Calculated properties

PW91 predicts that Al4CuRu (P4/nmm, no. 129) (+2% biaxial (001) strain at constant perpendicular cell length) has a calculated band gap of 0.00 eV. GGA-PBE gives MgAgAs-type ErNiSb a net magnetic moment of 0.93 μB per atom. GW (G0W0 from PBE) predicts that 2H-CuO2Sc (P63/mmc, no. 194) (at 3 GPa) has a calculated smallest direct gap of 3.493 eV. In the lab, CuO2Sc (3-layer polytype, R-3m) at ambient pressure shows an optical gap of 3.88 eV (powder, UV-vis absorption spectra). GW (G0W0 from PBE) gives ordered In0.25Ga0.75Se0.25S0.75 (P3m1, no. 156) (+1.6% biaxial (0001) strain at constant perpendicular cell length) a calculated smallest direct gap of 1.694 eV. PBE+U gives Ag3FeNa3O4 (P63mc, no. 186) a lattice constant a of 9.117 Å and a lattice constant c of 5.456 Å. CHGNet 0.3.0 (machine-learned potential) predicts that Lu2O3 (R-3, no. 148) has a volume of 14.4 Å³ per atom. As measured, Lu2O3 (I213) has a volume of 13.94 Å³/atom (diffraction). LAK gives ordered Ta0.5Nb0.5N (P3m1, no. 156) a density of states within about 0.4 eV of the Fermi level of 0.153 states/eV per atom. GGA-PBE gives CCr4N3 (Cmmm, no. 65) a calculated band gap of 0.00 eV.